Computed values

Pm2Ti2O7 (Fd-3m) by r²SCAN => density ρ 6.09 g cm⁻³, formation energy with respect to competing phases 7 meV per atom
La12OCl34 (Pm) by an estimate of Ce³⁺'s light (r²SCAN+U ΔSCF and a learned potential's force constants, scaled to measurement) => estimated photon energy of 5d → 4f emission from trivalent cerium 3.41 eV
KYZrO4 (Pmmn) by r²SCAN => V/N 17.6 Å3/atom
Ni4Ta2O9 (P-3c1) by r²SCAN+U => particle elongation (Gibbs–Wulff construction) 1.04, Wulff shape flatness 1, proportion of the equilibrium particle surface occupied by the dominant facet type 41 %, Wulff-averaged surface energy 1.23 J m⁻², formation energy at a particle size of 5 nm -2.046 eV/atom, degree of sphericity of the equilibrium crystal habit 0.92
SnF4 (I4/mmm) by HSE06 => computed E_gap 5.65 eV
LiAsTeO6 (P42nm) by r²SCAN+rVV10 => formation energy with respect to competing phases 20 meV per atom
K3TaNb2O9 (P-3) by HSE06 => computed E_g^dir 5.66 eV, computed E_g^SOC 5.54 eV, density ρ 4.55 g cm⁻³, formation energy with respect to competing phases 4 meV per atom
CoNi3Sb4 (Pmma) by r²SCAN => density ρ 8.81 g cm⁻³, formation energy with respect to competing phases 16 meV per atom, cohesive energy per atom 3.81 eV/atom, Fermi-level density of states 0.44 per eV per atom
o'-P2O5 (Pnma) by r²SCAN => formation energy from the elements -2.12 eV/atom; vs experiment: P4O10 (phase not stated): formation enthalpy = -2984 kJ/mol (298 K, relative to white P)
Na2CuAs (Cmcm) by r²SCAN => V/N 20.7 Å3/atom
Ge4Se7F2 (C2), (001) surface by r²SCAN+rVV10 => depth of the valence band maximum below the vacuum level in semilocal DFT 7.37 eV, depth of the conduction band minimum below the vacuum level in semilocal DFT 5.93 eV
α-As4S4 (110) by r²SCAN+rVV10 => surface energy σ 0.19 J m⁻²